DFT results

crystal; space group; case; theory; remark; calculated band gap [eV]; lab value
C7H3F2N; P21/m; -; DSH; -; 6.38; -
tetragonal MnMg7O8; P4/mmm; uniaxial strain ∥ [110]: -0.5%; DFT-r2SCAN; -; 1.01; -
monoclinic AlPt6Y2; C2/m; -0.75% biaxial strain parallel to (001); DFT (LDA); -; 0.00; -
orthorhombic BiLa4Se2S; Fmmm; -; WC; -; 0.00; -
hexagonal germanium(II) selenide; P63/mmc; +2.4% biaxial strain parallel to (10-10); DFT-r2SCAN; -; 0.00; unstrained GeSe (Pnma): band gap 1.0 eV (single crystal, optical absorption)
orthorhombic AlZnBa2; Imm2; -2.25% biaxial strain parallel to (100); DFT-PBEsol; -; 0.00; -
orthorhombic Mo6Cr5Nb; Immm; -; DFT-HSE06; -; 0.00; -
monoclinic LiGe2P3; Cc; -; optPBE-vdW; -; 0.52; -
cubic Zr6Ga2SO; Fm-3m; -; TM; -; 0.00; -
rhombohedral Ti2W3Ta2; R-3m; -; HSEsol+SOC; -; 0.00; -
orthorhombic WTa3; Immm; shear strain of +1.8% between the [100] and [010] directions; DFT-PBEsol; -; 0.00; -
tetragonal GaIn3As3P; P4/mmm; +1.2% biaxial strain parallel to (001); PBEsol+D3(BJ); -; 0.00; -
rhombohedral Sn3Ge12Si; R3m; -; HSEsol; -; 0.00; -
Pb4SnS3Se2; I4/mmm; at 1 GPa; DFT-PBEsol; -; 0.00; -
AlInCr2O8; P-3m1; on the lattice of ScInCr2O8; DSH; -; 3.52; -
rhombohedral ZrNiLa2O6; R-3; in the La2NiTiO6 lattice; DFT-HSE06; -; 4.80; -
triclinic Li3NaO4; P1; Cm ordering; DD-r2SCANH; doubtful: the cells may differ in a second way, such as a distortion that only some of them made, so their differences needn't come from the stated change; 6.50; -
chalcopyrite zinc germanium diarsenide; -; -; DFT-HSE06; -; 1.03; band gap 1.15 eV (chalcopyrite, at Γ)
trigonal FeMgRbCsH6; P3m1; -; DFT-HSE06; -; 3.65; -
tetragonal Fe2NbTi3; P4/mmm; -; HISS; -; 0.00; -
tetragonal Ti2SiGeO8; I-4m2; -; ωB97X; -; 9.52; -
Ni5GaP; P4/mmm; +1.6% biaxial strain in the (100) plane; DFT-r2SCAN; -; 0.00; -
tetragonal AlInNa2Te4; I-4; -; DD-PBE0; -; 2.64; -
monoclinic PbSr2O2S2; C2/m; -; DFT-PBEsol; -; 1.18; -
cubic NiIrBa2O6; Fm-3m; -; DFT-HSE06; doubtful; 1.69; -
rhombohedral Bi2AsTe; R-3m; -; optB86b-vdW; -; 0.00; -
C18H14N2S4; P21/c; -; vdW-DF-C09; -; 2.26; -
trigonal Mo3ReS7Se; P3m1; -; rVV10; -; 0.00; -
hexagonal PdMgO3; P63/mmc; -; DFT-PBEsol; -; 1.16; -
Ca2VO3; Immm; -; DFT-HSE06; -; 3.56; -
rhombohedral NiPdF6; R-3; ↑↓↑↓ spin order; AM05; -; 0.58; -
orthorhombic SnIn2ZnP4; Fmm2; -; r2SCAN0; -; 2.44; -